Simulation summary

crystal & space group & functional & electronic part of the relative permittivity (εel) & expt. \\
\hline
antifluorite Mg2Si & - & HSE06+D3 & 12.5 & electronic permittivity = 13.3 (300 K, quoted from Madelung's handbook) \\
orthorhombic GaLaO3 & Pnma, #62 & LDA & 5.03 & - \\
hexagonal GaS & - & HSEsol & 5.48 & electronic permittivity = 7.2 (in the basal plane, at 295 K, by far-infrared transmission, on a single crystal) \\
corundum-type Mg4O9Ta2 & - & BLYP & 3.75 & - \\
lawrencite (FeCl2) & R-3m & HSE06 & 2.94 & - \\
zinc-blende SeZn & - & HSE06+D3 & 6.02 & electronic permittivity = 5.7 \\
alpha-FeLiO4P & - & PBE & 3.80 & - \\
orthorhombic I & Cmce & revPBE+D3 & 14.9 & - \\
MoNa2O4 & Fd-3m, #227 & r²SCANh & 2.74 & - \\
K2Mo3O10 & C2/c, #15 & LDA & 3.56 & - \\
zircon (O4SiZr) & - & revPBE & 4.17 & electronic permittivity = 3.84 (zircon, at optical frequencies, approximate) \\
tetragonal scheelite BiVO4 & I41/a & revPBE & 6.85 & - \\
α-Cr2O3 & - & PBE0 & 5.21 & electronic permittivity = 6.5 (from n squared) \\
Se3Zr & P2_1/m, #11 & r²SCAN & 8.57 & - \\
O4PSm & P2_1/c, #14 & revPBE & 3.45 & - \\
zincite (OZn) & - & revPBE+D3 & 5.01 & electronic permittivity = 3.75 (wurtzite) \\